TASK gives C8H10N2 (P21/c) (external pressure of 2 GPa) a hole effective mass m_h* harmonically averaged over directions of 1.470 m0.

GGA-PBEsol predicts that KLaHf2O6 (Amm2) has a volume per atom of 14 A^3/atom.

HSE gives A15 Mo3Si an E_form of -0.3 eV atom⁻¹. Experiment gives it a formation enthalpy of -116.5 kJ/mol (cubic).

MACE-MPA-0 (machine-learned potential) predicts that GaNbO4 (P1) (P1 ordering, 65% unlike pairs) has a volume per atom of 13 A^3/atom. When GaNbO4 (C2) is measured, the volume is 12.59 Å³/atom (diffraction).

MACE-MPA-0 (machine-learned potential) predicts that MnNi5 (P-62m) (-2.25% biaxial strain in the (0001) plane) has a volume per atom of 11 A^3/atom.

GGA-PBEsol gives Pd2PTe3 (P-3m1) an E_form of -0.2 eV atom⁻¹.

Stillinger-Weber (force field) gives Cd3Zn3S2Te4 (Pm) a K_0 of 60 GPa.

SG4 predicts that C22H18O2 (P-1) (external pressure of 2 GPa) (remark: doubtful) has an electron band mass of 4.83 m0.

HSE gives Fe5Co6Ga (Cmmm) (under +2.25% shear between [001] and [010]) a calculated electronic band gap of 0.0 eV.

HSE gives BaIn4Sb2 (C2/m) (under +1.5% shear between [001] and [010]) a density of states within about 0.2 eV of the Fermi energy of 0.234 states/eV per atom.

LDA predicts that Pt2CuAl4 (R-3m) (remark: doubtful: it includes the strain energy of another functional's geometry) has an E_form of -0.8 eV atom⁻¹.

HSE12s predicts that PdAl2 (Fm-3m) has a density of states within about 0.2 eV of the Fermi energy of 0.329 states/eV per atom and an average electron speed at the Fermi level of 12.42 10⁵ m/s.

r²SCAN gives Zn2SnSe4 (I-42m) a C33 of 60.41 GPa, a C44 of 32.00 GPa, a Poisson's ratio (Voigt–Reuss–Hill average) of 0.250, a longitudinal acoustic velocity (polycrystalline average) of 3.591 km s⁻¹, an isotropic aggregate V_S of 2.072 km s⁻¹ and a Debye temperature derived from elastic moduli of 232.2 K.

MACE-MPA-0 (machine-learned potential) gives LiZrPtIn (P4/nmm) a C44 of 31.72 GPa, a Poisson's ratio (Voigt–Reuss–Hill average) of 0.333, a longitudinal acoustic velocity (polycrystalline average) of 3.858 km s⁻¹, an isotropic aggregate V_S of 1.929 km s⁻¹ and a Debye temperature derived from elastic moduli of 243.6 K.

PET-OMAD-S (machine-learned potential) predicts that MgScPt4Si2 (Amm2) has a Hill shear modulus of 65.23 GPa, a VRH Young's modulus of 172.8 GPa, a Poisson's ratio (Voigt–Reuss–Hill average) of 0.325, a longitudinal acoustic velocity (polycrystalline average) of 4.548 km s⁻¹, an isotropic aggregate V_S of 2.317 km s⁻¹ and a Debye temperature derived from elastic moduli of 310.2 K.

PBEsol+SOC predicts that CdCoAl4O8 (F-43m) has a magnetization M of 0.2 μ_B/atom.

GGA-PBEsol gives Ba2GaNbO6 (P4/mmm) a K_0 of 160 GPa.

optPBE-vdW predicts that Ba8Cd3Cu3Zn2 (P1) has a calculated electronic band gap of 0.0 eV.

HSE gives Co4PdCu (Cm) a density of states within about 0.2 eV of the Fermi energy of 0.276 states/eV per atom, an electron spin polarization in an energy window around E_F of -26.21 % and a largest on-site spin moment of 2.248 Bohr magnetons.

LDA predicts that MnFePtPd (Imm2) has a density of states within about 0.4 eV of the Fermi energy of 1.224 states/eV per atom and a largest on-site spin moment of 3.332 Bohr magnetons.

HSE gives Hf2Ti2NbN5 (R-3m) an E_form of -1.6 eV atom⁻¹.

HSE predicts that USi3 (Pm-3m) (biaxial ε_∥ = +0.5%, (001) plane) has a calculated electronic band gap of 0.0 eV. As measured, unstrained USi3 (cubic, Pm-3m) has a band gap of 0 eV (metallic, no gap).

HSE gives Mg2PbCl6 (P-31m) (biaxial ε_∥ = +3%, (0001) plane) a volume per atom of 26 A^3/atom.

HSE predicts that Fe7Pt (Pmmm) has a volume per atom of 13 A^3/atom.

GGA-PBEsol predicts that SrCaB4C4 (P4/mcc) has a volume per atom of 11 A^3/atom.

r²SCAN gives Ba3Zn2O5 (Immm) a volume per atom of 17 A^3/atom.

GGA-PBEsol gives MnRu2Ga (R-3m) (biaxial ε_∥ = +1.5%, (10-10) plane) a magnetization M of 0.0 μ_B/atom.

WC predicts that WRhNi2 (I4/mmm) (-1.5% biaxial strain in the (100) plane, other dimensions held) has a density of states within about 0.2 eV of the Fermi energy of 0.693 states/eV per atom and an average electron speed at the Fermi level of 3.333 10⁵ m/s.

LDA gives IrSF (P3m1) an electron band mass of 1.09 m0.

r2SCAN+SOC predicts that AuSi4Sb2 (C2/m) (biaxial ε_∥ = +2%, (001) plane) has a density of states within about 0.2 eV of the Fermi energy of 0.348 states/eV per atom.

GGA-PBEsol predicts that KNa2Pb2Cl8 (P-1) has an E_form of -1.4 eV atom⁻¹.

HSE gives SnSe (I4/m) (external pressure of 3 GPa) a calculated electronic band gap of 0.7 eV. Experimentally, SnSe (phase not stated) at ambient pressure has a band gap of 0.9 eV (indirect, bulk).